1. Cd1 O2 S12 Si4 Sr4 Zn1 (No. 81): DFT (PBEsol) volume 22.3 Å³/atom
2. CdMnSSe (Pmm2), spins alternating (010) planes: DFT (PBEsol) volume 23.9 Å³/atom
3. Co3 Fe1 Sc2 (No. 166): hybrid DFT (HSE06) volume 14.6 Å³/atom
4. Sn2H7N3O2 (P-1): r2SCAN+D3(BJ) (remark: doubtful) volume 11.9 Å³/atom
5. ordered GaSe0.75S0.25 (No. 186), at p = 3 GPa: r2SCAN+D3(BJ) volume 22.0 Å³/atom
6. Ag1 Cu1 In1 Y1 (No. 216): DFT-LDA volume 18.3 Å³/atom
7. Au2 Ga2 Sr1 (No. 129), at p = 1 GPa: DFT (PBEsol) volume 20.7 Å³/atom
8. Cr2 Hf1 N2 Ti1 (No. 6): DFT (PBEsol) volume 11.2 Å³/atom
9. Na2ZnSnSe4 (I-42m): MS-PBEl volume 24.9 Å³/atom
10. Re5 V3 (No. 123): DFT (PBEsol) volume 13.9 Å³/atom
11. BeHgSi2As4 (I-4): DFT (PBEsol) volume 21.2 Å³/atom
12. cubic CoGe: DFT (r2SCAN) volume 12.0 Å³/atom
13. Ti5Sn (Cmmm): DFT (r2SCAN) volume 17.8 Å³/atom
14. Co1 Si2 Ti2 V1 (No. 160): SevenNet-0 (machine-learned potential) volume 14.2 Å³/atom
15. H5AsCl2 (Imm2): SevenNet-l3i5+D3(BJ) (machine-learned potential) volume 18.9 Å³/atom
16. stannite Cu2CdSnS4 (No. 121), under uniaxial strain of +0.5% in the [110] direction: DFT (PBEsol) volume 20.8 Å³/atom
17. Ca1 P1 Pd2 Si1 (No. 107), under uniaxial strain of +0.5% in the [100] direction: PET-OMat-S (machine-learned potential) volume 17.3 Å³/atom
18. F6 K2 N1 Na1 (No. 225): hybrid DFT (HSE06) volume 13.3 Å³/atom
19. ordered In0.625Ga0.375P (No. 12): r2SCAN+SOC volume 19.2 Å³/atom
20. alpha-cristobalite GeO2 (P41212), -1.6% uniaxial strain along [110]: DFT (r2SCAN) volume 14.6 Å³/atom; vs measured: unstrained GeO2 (P42/mnm): volume = 9.20 Å³/atom (diffraction)
21. ordered Ta0.1Nb0.9 (No. 123), +1% (001) biaxial strain: MACE-MPA-0 (machine-learned potential) volume 18.4 Å³/atom
22. C3 Si2 (No. 74), +0.8% (010) biaxial strain: HSE06+D3(BJ) volume 10.5 Å³/atom
23. Mo3WSe8 (R3m): HSE06+D3 volume 20.2 Å³/atom
24. N (No. 194), +1% (0001) biaxial strain: DFT-LDA volume 17.8 Å³/atom
25. InAl5AsSb5 (P3m1): DFT (PBEsol) volume 28.9 Å³/atom
26. C3 I6 (No. 2): PET-OMAD-S+D3(BJ) (machine-learned potential) volume 27.3 Å³/atom
27. Mn1 Nb5 Rh4 (No. 123): DFT (PBEsol) volume 15.1 Å³/atom
28. Ag1 Al2 Au1 S4 (No. 17): DFT (PBEsol) volume 20.5 Å³/atom
29. Au1 Co1 Cu3 In1 (No. 156): PET-OMat-S (machine-learned potential) volume 14.3 Å³/atom
30. Ag6 O6 Se1 (No. 148), +1% (11-20) biaxial strain: hybrid DFT (HSE06) volume 14.3 Å³/atom
31. Cr1 Pd6 Rh1 (No. 123), -2% (110) biaxial strain: DFT (PBEsol) (remark: doubtful) volume 14.0 Å³/atom
32. Ti (Fm-3m): EAM (force field) volume 17.9 Å³/atom; vs measured: Ti (P63/mmc): volume = 17.66 Å³/atom (diffraction)